PBEsol gives Rb2AuTl (space group Fm-3m) (wavelength: 633, thickness: 10) a polarised reflectance contrast ΔR at 633 nm of 0 points.
HSE06 predicts that Cs4(N3)3Br (space group P4/mbm) has a theoretical energy gap of 5.31 eV.
r2SCAN+rVV10 predicts that NaGeI3 (space group Cmc21) has a cell volume per atom of 34.2 Å³ per atom.
r²SCAN gives Rh2Sn3 (space group P-3m1) a current spin polarisation (positive for majority spin) of 0.0 %, a lowest intraband plasma frequency over all polarization directions of 3.35 eV, a plasma frequency maximized over polarization directions of 4.44 eV, a resistivity–MFP product of 17.8 10⁻¹⁶ Ω m², a ρλ along the best axis of 15.7 10⁻¹⁶ Ω m² and a resistivity × electron MFP, worst axis of 24.2 10⁻¹⁶ Ω m².
HSE06 gives Na5LuW4O16 (space group I41/a) a theoretical energy gap of 6.10 eV.
r²SCAN gives K2SbO(PO4) (space group P4/nmm) a D_calc of 3.39 g/cc, an energy above the convex hull of competing phases of 66 meV/atom and an atomisation energy per atom of 4.52 eV per atom.
r²SCAN gives ZrRhSb (space group F-43m) a formation energy per atom of -1.14 eV per atom.
HSE06 gives MgBe2Br6 (space group C2/m) a theoretical energy gap of 4.96 eV.
r²SCAN gives Cu2TeSe (space group P4mm) a cell volume per atom of 21.4 Å³ per atom.
r2SCAN+U predicts that cesium lithium molybdate (space group R3) has a theoretical minimum direct band gap of 4.87 eV. In the lab, CsLiMoO4 (F-43m) shows an optical gap of 4.2 eV (single crystal, optical absorption edge).
r2SCAN+rVV10 gives sodium zinc antimonide (space group P4/nmm) a total magnetic moment per atom of 0.00 Bohr magnetons per atom.
r2SCAN+rVV10 gives LaAcBr4F2 (space group P-6m2) a total magnetic moment per atom of 0.00 Bohr magnetons per atom.